vdW-DF3-opt1 run on Ba₃As₂Sb (space group P6̄2m) finished: volume = 37.1 Å³/atom
PET-OMAD-S (machine-learned potential) run on Ga₂B₃P₅ (space group Imm2) finished: volume = 14.5 Å³/atom
DFT-LDA run on Hg₄CdSe₂Te₃ (space group Imm2) finished: volume = 31.4 Å³/atom
rVV10 run on ZrNi₆P₄ (space group P6̄m2) finished: volume = 12.4 Å³/atom
HSE12s run on TiNiAs (space group P6₃/mmc) finished: volume = 13.4 Å³/atom
r2SCAN meta-GGA run on Cu₃Si (space group P4/mmm) finished: volume = 11.8 Å³/atom
DFT (PBEsol) run on zinc-blende MgS finished: volume = 22.5 Å³/atom [observed: MgS (Fm-3m): volume = 17.61 Å³/atom (diffraction)]
r2SCAN meta-GGA run on NbSi₄C₅ (space group I4̄m2) finished: volume = 11.1 Å³/atom
DFT-LDA run on Ni5Al3 (space group Cmmm) finished: volume = 11.0 Å³/atom
PET-OMat-S (machine-learned potential) run on Zr₂TaSi₆ (space group C222) finished: volume = 16.0 Å³/atom
PET-OMat-S (machine-learned potential) run on CsInCl₂ (space group C2/c) (remark: doubtful: it relaxed to a cell whose proportions differ from the given one's by over 8%) finished: volume = 40.7 Å³/atom
optB88-vdW run on SeO₃ (space group P6₃22) finished: volume = 9.7 Å³/atom [observed: SeO3 (P-421c): volume = 15.32 Å³/atom (diffraction)]